Simulation summary

Calculations on hcp rubidium with DFT (LDA) yield a volume per atom of 78.2 Å³/atom. When Rb (Im-3m) is measured, the volume is 88.23 Å³/atom (77 K, diffraction).
Calculations on CdZnO2 (P3m1) with revTPSS (remark: doubtful: it includes the strain energy of another functional's geometry) yield a ΔE_f of -1.10 eV atom⁻¹.